According to vdW-DF2, Cd7SSe5Te (R3m) (remark: doubtful: it includes the strain energy of another functional's geometry) has a formation energy of -0.4 eV per atom.
At the SCAN level, the Ti-Bi compound Ti7Bi (I4/mmm) (remark: doubtful: it includes the strain energy of another functional's geometry) shows a formation energy of -0.1 eV per atom.
At the PET-OMAD-S (machine-learned potential) level, Cu2SiS2Te (Imm2) shows a formation energy of -0.3 eV per atom.
At the r²SCAN level, Mg2RuFeO6 (R3) (R3 order with 23% unlike pairs) (remark: doubtful) shows a formation energy of -2.0 eV per atom.
According to LDA, ordered Sc0.5Al2.5BN4 (P3m1) (remark: doubtful: it includes the strain energy of another functional's geometry) has a formation energy of -1.6 eV per atom.
According to r²SCAN, the cobalt tungsten silicide Co2WSi3 (P-4m2) has a formation energy of -0.3 eV per atom.
At the PET-OMat-S (machine-learned potential) level, ordered NaPt2Se0.5S2.5 (Cm) shows a formation energy of -0.6 eV per atom.
According to HSE06, Ag4Si2TeSe5 (Cm) has a formation energy of -0.3 eV per atom.
At the vdW-DF3-opt1 level, Hg4AgAl3 (P4/mmm) shows a formation energy of 0.1 eV per atom.
According to PBEsol, Nb2MoO6 (P3) has a formation energy of -2.4 eV per atom.
At the HSE06 level, the titanium cobalt nickel silicide Ti2CoNiSi2 (R3m) shows a formation energy of -0.3 eV per atom.
At the r²SCAN+rVV10 level, the vanadium molybdenum sulfide V2MoS6 (P-1) shows a formation energy of -1.0 eV per atom.
According to r²SCAN, Co3SiTe4 (I-42m) (remark: doubtful: it includes the strain energy of another functional's geometry) has a formation energy of 0.2 eV per atom.
At the PBEsol level, the Na-Hg compound NaHg (Pm-3m) shows a formation energy of -0.2 eV per atom. When NaHg (Cmcm) is measured, the formation enthalpy is -47.3 kJ/mol, or -0.245 eV/atom (powder, 291 K, calorimetry).
According to r²SCAN, the niobium indium fluoride NbInF3 (Pm-3m) (remark: doubtful: a missing or small moment may come from starting with too little spin, or none) has a formation energy of -1.9 eV per atom.
At the r²SCAN level, Ga2SiO (I-42d) shows a formation energy of -0.6 eV per atom.
At the r²SCAN level, the niobium nitride Nb2N (P42/mnm) shows a formation energy of -0.9 eV per atom. Experiment gives Nb2N (hexagonal, P63/mmc) a formation enthalpy of -61.1 kcal/mol.
According to LDA, the Hf-Al compound Hf2Al (I4/mmm) (remark: doubtful: it includes the strain energy of another functional's geometry) has a formation energy of -0.2 eV per atom.
According to TM, MnSb2O6 (P42/mnm) (remark: not the ground state; doubtful: it includes the strain energy of another functional's geometry) has a formation energy of -1.6 eV per atom.
At the r²SCAN level, the chromium manganese selenide CrMnSe4 (C2/m) (remark: doubtful: it includes the strain energy of another functional's geometry) shows a formation energy of -0.7 eV per atom.
At the PET-OMat-S (machine-learned potential) level, the strontium platinum phosphide Sr4Pt3P (Pmm2) shows a formation energy of -0.9 eV per atom.
At the HSE06 level, the calcium bismuth oxide Ca5Bi2O2 (P4/mmm) (remark: doubtful: it includes the strain energy of another functional's geometry) shows a formation energy of -1.9 eV per atom.
At the MACE-MPA-0 (machine-learned potential) level, the chromium sulfide Cr7S8 (C2/m) (remark: not the ground state) shows a formation energy of -0.6 eV per atom.
At the r²SCAN level, the cesium rubidium osmium oxide CsRbOsO4 (C2) shows a formation energy of -1.5 eV per atom.